{"compound": "rhombohedral AlO6PSc2", "space_group": "R3, #146", "method": "AM05", "remark": "doubtful", "hole effective mass m_h* harmonically averaged over directions [mₑ]": 1.956}
{"compound": "cubic tin telluride", "system": "[001] axis strained uniaxially by -0.8%", "method": "AM05", "volume per atom [Å^3/atom]": 31.5, "measured": "unstrained SnTe (Fm-3m): volume 31.55 Å³/atom (diffraction)"}
{"compound": "cubic ruthenium diselenide", "method": "r2SCAN+D3(BJ)", "lattice constant a [Å]": 5.943, "ρ [g/cc]": 8.195, "mean nearest-neighbour distance [Å]": 2.469, "closest interatomic contact involving ruthenium [Å]": 2.474, "measured": "a = 5.92 Å (C2 (pyrite type)), density 8.25 g/cm³ (pyrite)"}
{"compound": "VPt4", "space_group": "C2/m", "method": "HSE", "remark": "doubtful: it includes the strain energy of another functional's geometry", "E_f [eV/atom]": -0.42}
{"compound": "monoclinic GeHf2O8Si", "space_group": "P2/m, #10", "method": "GGA-PBEsol", "hole effective mass m_h* harmonically averaged over directions [mₑ]": 1.681}
{"compound": "cubic Hf-Bi compound HfBi", "space_group": "P2_13, #198", "method": "PET-OMAD-S (machine-learned potential)", "v_L (polycrystal) [km s⁻¹]": 3.229, "aggregate shear-wave velocity V_S [km s⁻¹]": 1.540, "Debye temperature Θ_D from the average sound velocity [K]": 180.4}
{"compound": "cubic krypton", "space_group": "Fm-3m, #225", "method": "QSGW", "calculated band gap [eV]": 12.47, "measured": "Kr (solid, Fm-3m): band gap 11.7 eV (from Wannier series limit, n=2 and 3 lines, optical exciton series)"}
{"compound": "URhAl", "space_group": "P-62m", "system": "+2.25% uniaxial strain along [0001]", "method": "GGA-PBEsol", "magnetization M [μB per atom]": 0.61, "measured": "unstrained URhAl (P-62m): saturation moment per atom 0.35 μB (single crystal, 2 K, SQUID magnetometry)"}
{"compound": "KLiPb2S3", "space_group": "Cm", "method": "HSE12s+SOC", "average electron effective mass [mₑ]": 0.51}
{"compound": "La2PdHgSb2O2", "space_group": "P-4m2", "method": "MACE-MPA-0 (machine-learned potential)", "volume per atom [Å^3/atom]": 21.8}
{"compound": "orthorhombic Br2CaClK", "space_group": "Cmcm, #63", "method": "DFT-LDA", "volume per atom [Å^3/atom]": 27.8}
{"compound": "monoclinic Mg-Zr-Ni-Pd compound Mg4Zr4NiPd7", "space_group": "Cm, #8", "method": "r²SCAN", "ρ [g/cc]": 7.474, "mean nearest-neighbour distance [Å]": 2.672, "lattice constant a [Å]": 18.58, "unit-cell parameter b [Å]": 4.373, "length of lattice vector c [Å]": 7.573, "conventional-cell β [°]": 113.9}
{"compound": "orthorhombic W-Ir-Pt compound W4IrPt3", "space_group": "Fmm2, #42", "system": "+1.6% [010] uniaxial strain, lateral dimensions fixed", "method": "r²SCAN", "D(E) averaged from about 0.2 eV below to about 0.2 eV above E_F [states/eV per atom]": 0.523, "strain energy [meV atom⁻¹]": 7.651, "axial stress under uniaxial loading (tensile positive) [GPa]": 9.878}
{"compound": "tetragonal Rh-Pt-Ni compound RhPt5Ni4", "space_group": "P4/mmm, #123", "method": "GGA-PBEsol", "calculated band gap [eV]": 0.00}
{"compound": "Zr3TiPt4Pd8", "space_group": "I4/mmm", "method": "HSE", "calculated band gap [eV]": 0.00}
{"compound": "rhombohedral FeMn2TiO6 (iron manganese titanium oxide)", "space_group": "R3, #146", "method": "GGA-PBEsol", "remark": "without LO-TO splitting", "highest Γ-point phonon frequency [cm-1]": 616}